First-principles data

Within r²SCAN, harmonic, tetragonal Na₃SbS₄ (remark: without LO-TO splitting) is found to have a highest Γ-point phonon frequency of 392 1/cm. Within GGA-PBE, RuIn₃ (P4₂/mnm, no. 136) is found to have a longitudinal velocity of sound of 4.29 km s⁻¹, a S-wave velocity VS of 2.45 km s⁻¹ and a Debye temp. of 283 K. In the lab, it shows a Debye temperature of 258 K (single crystal, calorimetric, specific heat). LiMnPO4 (Pnma) was studied in r²SCAN0, where its calculated bandgap energy equals 6.67 eV. AuSe (C2/m, no. 12) was studied in vdW-DF-cx, where its volume per atom equals 22.2 A^3/atom. When AuSe (C2/m) is measured, the volume is 23.02 Å³/atom (diffraction).